First-principles data

Within LDA, lonsdaleite Si (+0.5% biaxial strain in the (10-10) plane) (remark: without LO-TO splitting) is found to have a top zone-centre optical mode of 511 cm⁻¹. Experimentally, unstrained Si (4-layer polytype, P63/mmc) has a highest zone-centre phonon of 516 cm⁻¹ (powder, Raman at room temperature).